Computed values

Calculations on BiBrMn2 [P3m1] with PBE yield a calculated energy gap of 0.4 eV.
Calculations on ordered MoS1.25Te0.75 [Pm] with r2SCAN+rVV10 yield a calculated energy gap of 0.3 eV.
Calculations on vacancy-ordered double perovskite rubidium hexabromoplatinate(IV) [Fm-3m] (on the lattice of K2PtBr6) with GLLB-SC yield a calculated energy gap of 2.2 eV.
With GW (G0W0 from PBE), we obtain for zinc blende ZnS [F-43m] a calculated energy gap of 3.3 eV. Measurements on it find a band gap of 3.6 eV (sphalerite).
With PBEsol, we obtain for GeSiO4 [P63] a calculated energy gap of 4.3 eV.
Calculations on ordered Sn0.5Ge0.25Si0.25O2 [Pm] (+1.5% biaxial strain in the (001) plane) with PBE yield a calculated energy gap of 1.4 eV.
Calculations on caesium silver indium bromide [P4/mmm] with PBEsol yield a calculated energy gap of 0.0 eV. Measurements on Cs2AgInBr6 (Fm-3m) find an optical gap of 2.36 eV (powder, diffuse reflectance).
Calculations on ordered W0.25Mo0.75Se2 [P-6m2] (+1.5% biaxial strain in the (0001) plane, other dimensions held) with PBE0@PBE yield a calculated energy gap of 1.9 eV.
With PBE, we obtain for O4PbRu [P-42_1m] (-1% biaxial strain in the (100) plane) a calculated energy gap of 0.0 eV.
With PBE0@PBE, we obtain for a 2D sheet of ordered AlTe0.5Se0.5 (+1% biaxial strain in its plane) a calculated energy gap of 3.2 eV.
Calculations on wurtzite magnesium monoxide [P6_3mc] with PBEsol yield a calculated energy gap of 3.3 eV. When MgO (rocksalt, Fm-3m) is measured, the band gap is 7.5 eV (approximate value).
With RPBE, we obtain for wurtzite indium monoantimonide (+1.5% shear strain between [0001] and [11-20]) a calculated energy gap of 0.0 eV. Experiment gives unstrained InSb (sphalerite, F-43m) a band gap of 0.17 eV (300 K, direct).
Calculations on ordered Zr0.25Ti0.75O2 [P2/m] (-3% biaxial strain in the (010) plane) with r2SCAN yield a calculated energy gap of 2.5 eV.
With PBEsol, we obtain for As2K2Sn [Ibam] a calculated energy gap of 0.9 eV.
With GW (G0W0 from PBE), we obtain for MgBeO2 [P3m1] a calculated energy gap of 7.0 eV.
With PBE, we obtain for Ca2CoWS6 [Fm-3m] (at 8 GPa) a calculated energy gap of 0.0 eV.
With r2SCAN, we obtain for Ge3HfO8 [Immm] a calculated energy gap of 2.4 eV.
Calculations on VSi4C4Sn [Imm2] with PBE yield a calculated energy gap of 0.0 eV.
Calculations on Ca3F8Pb [P4/mmm] (+5.4% shear strain between [110] and [001]) with PBE yield a calculated energy gap of 4.7 eV.
With LDA, we obtain for MnPt [P4/mmm] a calculated energy gap of 0.0 eV. Measurements on MnPt (P4/mmm) find a band gap of 0 eV (metallic, no gap).
Calculations on Ta3V7Ge6 [P-62m] (+4.5% biaxial strain in the (10-10) plane) with r2SCAN yield a calculated energy gap of 0.0 eV.
Calculations on GaB5P3As3 [P3m1] with rev-vdW-DF2 yield a calculated energy gap of 0.0 eV.
Calculations on common salt [P6_3/mmc] with PBEsol yield a calculated energy gap of 4.7 eV. In the lab, NaCl (Fm-3m) shows a band gap of 8.97 eV.
Calculations on ordered In0.5Ga0.5N [P3m1] with PBE0 yield a calculated energy gap of 2.0 eV. In the lab, In0.5Ga0.5N (alloy, wurtzite, P63mc) shows a band gap of 1.75 eV (film, 295 K, optical absorption).